Calculated properties

crystal, symmetry, theory, result, experiment
orthorhombic Cs2Ba3(P2O7)2, "P2_12_12_1, No. 19", BLYP, a-axis lattice constant 9.165 angstrom; lattice constant b 10.052 angstrom; unit cell dimension c 19.159 angstrom, "a = 9.017, b = 9.606, c = 18.689 Å (296 K, diffraction, on the paper's own axes)"
hcp terbium metal, "P6_3/mmc, No. 194", BEEF-vdW, volume 32 Å³ per atom, volume 32.13 Å³/atom (diffraction)